DFT results

When perovskite YTiO₃ is calculated with rev-vdW-DF2, the E_f is -3.4 eV per atom.
We ran optB88-vdW on chalcopyrite cadmium germanium arsenide (I-42d) and found that its E_f is -0.1 eV per atom. Measurements on it find a formation enthalpy of -64.8 kJ/mol.
We ran vdW-DF2 on cubic AlN (aluminum nitride) (F-43m) and found that its E_f is -1.6 eV per atom. Experiment gives AlN (wurtzite, P63mc) a formation enthalpy of -318.4 kJ/mol, or -1.65 eV/atom (300 K).
We ran GGA-PBEsol on orthorhombic Ba₅(BO₃)₃F (Pnma) and found that its E_f is -3.0 eV per atom.
When orthorhombic Ba₃Gd₂P₄S₁₆ (Pbcn) is calculated with r²SCAN+rVV10, the E_f is -1.4 eV per atom.
When rhombohedral nickel subsulfide is calculated with GGA-PBE, the E_f is -0.4 eV per atom. Experimentally, it has a formation enthalpy of -200 kJ/mol (298 K, thermochemical tables).
When SrMn2As2 (P-3m1) is calculated with r²SCAN0, the E_f is -1.1 eV per atom.
When cubic CdIn₂S₄ (cadmium indium sulfide) (Fd-3m) is calculated with SCAN, the E_f is -0.8 eV per atom.
We ran r²SCAN0 on 1T-iron(II) iodide and found that its E_f is -0.8 eV per atom. As measured, FeI2 (P-3m1) has a formation enthalpy of -104.6 kJ/mol (single crystal, 298.15 K, decomposition equilibrium).
When grossular garnet Ca₃Al₂Si₃O₁₂ is calculated with rev-vdW-DF2, the E_f is -3.2 eV per atom. Experiment gives it a formation enthalpy of -6624.9 kJ/mol (grossular, 298 K).
We ran vdW-DF-cx on C14 ScFe₂ (P6₃/mmc) and found that its E_f is -0.3 eV per atom.
When orthorhombic BiSeI (bismuth selenoiodide) (Pnma) is calculated with r²SCAN, corrected for spin-orbit coupling, the E_f is -0.4 eV per atom. Experimentally, it has a formation enthalpy of -102.4 kJ/mol (powder, 298 K, EMF with an ionic-liquid electrolyte).
We ran HSEsol on monoclinic Ba₂CuTeO₆ (C2/m) and found that its E_f is -1.9 eV per atom.
When hexagonal Pt₂B (P6₃/mmc) is calculated with LAK, the E_f is -0.2 eV per atom.
We ran LAK on 3C-SiC (F-43m) and found that its E_f is -0.2 eV per atom. In experiments on SiC (F-43m), the formation enthalpy is -65.3 kJ/mol (cubic, beta, 298.15 K).
We ran LDA on cubic LiI (lithium iodide) (Fm-3m) and found that its E_f is -1.2 eV per atom. Experiment gives it a formation enthalpy of -271 kJ/mol (cubic).
We ran B3LYP on scheelite hafnium germanate and found that its E_f is -2.8 eV per atom.
We ran LDA on chalcopyrite ZnGeAs2 (I-42d) and found that its E_f is -0.1 eV per atom. As measured, it has a formation enthalpy of -73.2 kJ/mol.
We ran r²SCANh on MnP-type nickel monosilicide (Pnma) and found that its E_f is -0.5 eV per atom. In experiments on NiSi (Pnma), the formation enthalpy is -89.6 kJ/mol (298 K).
We ran rVV10 on 2H-molybdenum diselenide (P6₃/mmc) and found that its E_f is -0.6 eV per atom. Experiment gives it a formation enthalpy of -234.2 kJ/mol (powder, 298.15 K, fluorine-combustion calorimetry).
When mixed-valence perovskite CsAuCl₃ is calculated with r²SCAN-L, the E_f is -1.2 eV per atom.
We ran SCAN on CsCl-type TmZn and found that its E_f is -0.4 eV per atom.
When hexagonal Zr₅Sn₃ (P6₃/mcm) is calculated with r²SCAN, the E_f is -0.6 eV per atom. Measurements on it find a formation enthalpy of -569.6 kJ/mol (direct synthesis calorimetry).
When monoclinic K₂AgIn₃Se₆ (C2/c) is calculated with LAK, the E_f is -1.0 eV per atom.
When pseudo-hollandite TlCr₅Se₈ is calculated with BEEF-vdW, the E_f is -0.6 eV per atom.
When hexagonal Mn₃Sn (P6₃/mmc) is calculated with GGA-PBE, the E_f is 0.1 eV per atom.
When CsCdAuS2 (Cmme) is calculated with r²SCAN+D4, the E_f is -0.9 eV per atom.
When monoclinic Pb₇O₄(BO₃)Br₃ (C2/c) is calculated with vdW-DF3-opt2, the E_f is -1.4 eV per atom.
We ran AM05 on orthorhombic iron disilicide and found that its E_f is -0.6 eV per atom. Measurements on it find a formation enthalpy of -18.6 kcal/mol (298 K).
We ran RPA on L12 YPt₃ (Pm-3m) (on the r2SCAN structure) and found that its E_f is -1.1 eV per atom. In experiments on it, the formation enthalpy is -347.6 kJ/mol (direct synthesis calorimetry).
We ran GGA-PBEsol on orthorhombic Ba₂YInTe₅ (Cmc2₁) and found that its E_f is -1.3 eV per atom.
When cassiterite (tin dioxide) is calculated with revPBE, the E_f is -1.4 eV per atom. In experiments on it, the formation enthalpy is -138.8 kcal/mol (rutile).